Computed values

Q: What does PET-OMAD-S (machine-learned potential) give for ScRbS₂ (#166)?
A: The second-order elastic constant C44 is 32.77 GPa, the ν_VRH is 0.242, the longitudinal wave velocity of the polycrystalline aggregate is 5.223 km/s, the shear sound speed (polycrystalline) is 3.046 km/s and the Debye temperature derived from elastic moduli is 351.2 K.

Task: estimate the r²SCAN result for face-centered cubic Au.
Answer: electrical resistivity at 300 K 2.9 micro-ohm cm
Experimentally, Au (Fm-3m) has a resistivity of 2.2 μΩ cm (fcc, 300 K).

Q: What does GW (G₀W₀@PBEsol) give for 2H-SiC?
A: The calculated minimum direct energy gap is 4.993 eV.
Measurements on SiC (cubic, F-43m) find a smallest direct gap of 6.0 eV (300 K).

Q: What does PBE+D3(BJ) give for zinc-blende ZnO (+1% [001] uniaxial strain)?
A: The volume per atom is 12.1 Å³ per atom.
In experiments on unstrained ZnO (P63mc), the volume is 11.90 Å³/atom (293 K, diffraction).

Task: estimate the DFT-LDA result for rock-salt ZrC (#225) (under 3 GPa pressure).
Answer: calculated bandgap 0.00 eV

Task: estimate the PET-OMAD-S (machine-learned potential) result for Hg2TeSe (P-4m2).
Answer: formation energy referenced to the F4̄3m phases of HgTe and HgSe 9.088 meV per atom

Q: What does PBE+D3 give for alpha-B₆O (-3% (0001) biaxial strain) (remark: doubtful)?
A: The orientationally averaged effective hole mass (harmonic average) is 0.572 m₀.

Task: estimate the r²SCAN result for TaHfC (#156).
Answer: heat of formation -0.71 eV/atom